DFT results

* V2MoO8 in Cmm2, No. 35, (001) biaxial strain, ε∥ = +2%, ε⊥ = 0: DFT-LDA elastic strain energy 14.44 meV per atom, average in-plane stress (σxx + σyy)/2 (tensile > 0) 9.142 GPa
* ZrAl2Mn3 in P4/mmm, No. 123: DFT (r2SCAN) average volume per atom 16 Å³ per atom
* AlRhF6 in R-3, No. 148, +3% axial strain in the [1-100] direction: DFT (r2SCAN) (remark: without LO-TO splitting) ω_max(Γ) 660 1/cm
* AlNi3Pt4 in I4/mmm: EAM (force field) average volume per atom 13 Å³ per atom
* Lu2Si2O7 in C2/m, -1.5% biaxial strain in the (100) plane: hybrid DFT (HSE06) calculated lowest direct band-gap energy E_dir 6.518 eV [lab value: unstrained Lu2Si2O7 (C2/m): optical gap 7.15 eV (10 K, exciton peak in synchrotron VUV luminescence excitation)]
* Co4P4SeS3 in R3, No. 146, +2.4% biaxial strain parallel to (10-10): DFT (PBEsol) elastic strain energy 16.43 meV per atom, average in-plane stress (σxx + σyy)/2 (tensile > 0) 8.032 GPa
* P2Te2S in R-3m, No. 166: r2SCAN+rVV10 average electron effective mass 0.10 m0
* RbSnP in R3m: DFT (PBEsol) (remark: doubtful) average ε∞ 9.321, zero-frequency electronic refractive index (directional average) 3.053